Calculated properties

According to DFT (PBEsol), Sc2InGaAl2N6 in P4mm (2 + 2 superlattice) has a density of 5.518 g/cm³, a mean distance to the nearest neighbour of 2.056 Å, a lattice constant a of 3.107 Å, a lattice constant c of 25.71 Å, a mean distance from In to its 6 nearest neighbours of 2.234 Å and a mean distance from Ga to its 6 nearest neighbours of 2.155 Å. At the DFT (PBEsol) level, Al2Co2NbPt2Ti in Pmmm (1 + 1 superlattice) shows a formation energy of -0.55 eV/atom. At the HSE06@PBE level, an atomically thin sheet of platinum dioxide (PtO2) (two layers, parallel, O over a deeper O) shows an ionization energy of 8.11 eV. According to r2SCAN meta-GGA, rock-salt cadmium selenide has a volume of 22.9 Å³/atom. Measurements on CdSe (P63mc) find a volume of 28.05 Å³/atom (diffraction). At the PET-OMat-S (machine-learned potential) level, SScSeTl in P2/m (1 + 1 superlattice) shows a volume of 25.2 Å³/atom. At the DFT (PBE) level, HfO6Pb2Zr in P4mm (1 + 1 superlattice) (remark: doubtful: it includes the strain energy of another functional's geometry) shows a formation energy of -2.53 eV/atom. At the DFT (PBEsol) level, Co3Fe in Pmm2 shows a density of states within about 0.4 eV of the Fermi level of 1.236 states/eV per atom, a spin polarisation near the Fermi level of -47.95 % and a largest spin moment on one atom of 2.474 μB. According to PBE+D3(BJ), WVSe2Te2 in P3m1 has a formation energy of -0.40 eV/atom. At the r2SCAN meta-GGA level, an atomically thin sheet of tin disulfide (SnS2) (two layers, turned 180°, S over S) shows an electron affinity of 5.28 eV. According to DFT (PBE), fcc technetium has a density of states within about 0.4 eV of the Fermi level of 1.112 states/eV per atom, a Drude plasma energy (mean over directions) of 10.34 eV and a resistivity times mean free path, ρλ (mean over directions) of 3.510 10⁻¹⁶ Ω m². At the DFT (PBEsol) level, AlCo4Fe2Zn in P4/mmm (1 + 1 superlattice) shows a calculated band gap of 0.00 eV. According to MACE-MPA-0 (machine-learned potential), TiAu in P-6m2 (3 + 3 superlattice) has a volume of 17.6 Å³/atom. As measured, TiAu (Pm-3m) has a volume of 17.23 Å³/atom (diffraction). At the MACE-MPA-0 (machine-learned potential) level, Cd2MgZnS2Se2 in P3m1 (2 + 2 superlattice) shows a volume of 25.9 Å³/atom. At the DFT (PBEsol) level, CoNiPdPt in Pmmm shows a density of states within about 0.4 eV of the Fermi level of 1.371 states/eV per atom, a spin polarisation near the Fermi level of -59.00 % and a largest spin moment on one atom of 1.909 μB. According to DFT (PBEsol), AgIn2NaSe4 in Pc (2 + 2 superlattice) has a volume of 28.7 Å³/atom. According to SevenNet-l3i5 (machine-learned potential), Gd2LaO6Y in P3m1 (1 + 1 superlattice) has a formation energy of -3.44 eV/atom. At the DFT (PBEsol) level, Hf2PdSi4Zr in Pm shows a density of 8.379 g/cm³, a mean distance to the nearest neighbour of 2.528 Å, a lattice constant a of 5.130 Å, a lattice constant b of 3.729 Å, a lattice constant c of 6.911 Å and a β of the conventional cell of 90.99 °. According to PET-OMat-S+D3(BJ) (machine-learned potential), marcasite-type iron diselenide in Pnnm has a formation energy of -0.46 eV/atom. In experiments on it, the formation enthalpy is -108.7 kJ/mol (298 K). At the DFT (PBEsol) level, Cs2CdPbBr3Cl3 in R-3m (2 + 2 superlattice) shows a density of 4.554 g/cm³, a mean distance to the nearest neighbour of 2.923 Å, a lattice constant a of 7.837 Å, a lattice constant c of 38.32 Å, a mean distance from Br to its 2 nearest neighbours of 2.828 Å and a mean distance from Cl to its 2 nearest neighbours of 2.713 Å. At the PBE+D3(BJ) level, an atomically thin sheet of cadmium fluoride (CdF2) (two layers, turned 180°, F over F) shows a lattice constant a of 3.524 Å, a mean distance to the nearest neighbour of 2.269 Å, a height between the outermost atoms of 7.059 Å and a spacing of the two layers' centres of 5.048 Å. At the DFT (PBE) level, GaInSb2 in P-4m2 (2 + 2 superlattice) (remark: doubtful) shows an elastic Debye temperature of 195.9 K. According to PET-OMAD-S (machine-learned potential), AlAsGaSb in Pm (3 + 3 superlattice) has a volume of 25.7 Å³/atom. At the PBE+D3(BJ) level, an atomically thin sheet of tin diselenide (SnSe2) (two layers, parallel, Se over Se) shows an electron affinity of 5.22 eV. At the r2SCAN meta-GGA level, CoFe in P-6m2 (remark: doubtful) shows a net magnetic moment of 2.20 μB/atom. When CoFe (Pm-3m) is measured, the net moment is 2.42 μB/atom (at room temperature, by vibrating sample magnetometry, on an annealed powder). At the r²SCAN+D3(BJ) level, a sheet of TaS2 (two layers, parallel, S over Ta) shows a work function of 5.12 eV. According to DFT (PBE), hcp silver in P63/mmc has a volume of 17.8 Å³/atom. Measurements on it find a volume of 17.81 Å³/atom (diffraction). At the r2SCAN meta-GGA level, S2Se2SnTa in Pm (1 + 1 superlattice) shows a density of states within about 0.4 eV of the Fermi level of 0.297 states/eV per atom. At the DFT (PBE) level, an atomically thin sheet of GeSb2Se4 (two layers, parallel, Se over Ge) (remark: doubtful) shows a work function of 5.58 eV. At the DFT (PBE) level, tetragonal barium peroxide in I4/mmm shows a volume of 17.0 Å³/atom. When it is measured, the volume is 16.52 Å³/atom (diffraction). According to DFT (PBEsol), Th2N2BrCl in P4mm (1 + 1 superlattice) has a calculated band gap of 2.32 eV. According to DFT (PBE), Ba2TaSnO6 in P4/mmm (1 + 1 superlattice) (remark: doubtful: it includes the strain energy of another functional's geometry) has a formation energy of -2.52 eV/atom. According to DFT-LDA, L10 AgPd (1 + 1 superlattice) has a density of states within about 0.4 eV of the Fermi level of 0.575 states/eV per atom, a Drude plasma energy (mean over directions) of 6.536 eV, a Drude plasma energy (in the basal plane) of 6.725 eV, a Drude plasma energy (along c) of 6.140 eV, a resistivity times mean free path, ρλ (mean over directions) of 9.661 10⁻¹⁶ Ω m² and a resistivity times mean free path, ρλ (in the basal plane) of 8.704 10⁻¹⁶ Ω m².